DFT results

Compound; Theory; Calculated Eg (direct) [eV]; measured
hexagonal LaCl3; GW (G0W0 from PBE); 7.115; band gap 7.0 eV